We ran AM05 on Ga3Sr2Ge (No. 25) and found that its volume is 25 Å³ per atom.
We ran optB88-vdW on ZrHfGe2O8 (No. 8) (at 15 GPa) and found that its volume is 12 Å³ per atom.
We ran mBEEF on LuSbTe (I4/mmm) and found that its volume is 26 Å³ per atom.
We ran mBEEF on PdSrF6 (No. 225) (+1% biaxial strain in the (001) plane) and found that its volume is 20 Å³ per atom.
When NiPdGe (No. 129) (+1% uniaxial strain along [110]) is calculated with PET-OMat-S (machine-learned potential), the volume is 14 Å³ per atom.
When Ca4PAsO (No. 107) is calculated with r2SCAN, the volume is 22 Å³ per atom.
We ran LDA on zinc blende ZnSe (+2% biaxial strain in the (110) plane) and found that its volume is 22 Å³ per atom. When unstrained ZnSe (F-43m) is measured, the volume is 22.55 Å³/atom (diffraction).
When Al2SiTe (No. 122) is calculated with PET-OMAD-S (machine-learned potential), the volume is 26 Å³ per atom.
When GaAlCuS3Br (No. 8) is calculated with PET-MAD-S 1.6 (machine-learned potential), the volume is 22 Å³ per atom.
We ran SevenNet-l3i5 (machine-learned potential) on Pt6Nb2TaMg3 (No. 65) and found that its volume is 17 Å³ per atom.
We ran BEEF-vdW on Ba2CsO6At (No. 148) and found that its volume is 21 Å³ per atom.
We ran PET-OMAD-S (machine-learned potential) on ScMgNO (No. 123) and found that its volume is 10 Å³ per atom.
We ran LDA on Te (No. 221) (at 1.5 GPa) and found that its volume is 31 Å³ per atom. In experiments on Te (P3221) at ambient pressure, the volume is 33.77 Å³/atom (diffraction).
We ran HISS on YZnPO (R-3m) and found that its volume is 16 Å³ per atom.
We ran r2SCAN on CaGe2Ir2 (No. 139) and found that its volume is 19 Å³ per atom.
When ScPbSnI7 (No. 8) is calculated with r2SCAN, the volume is 41 Å³ per atom.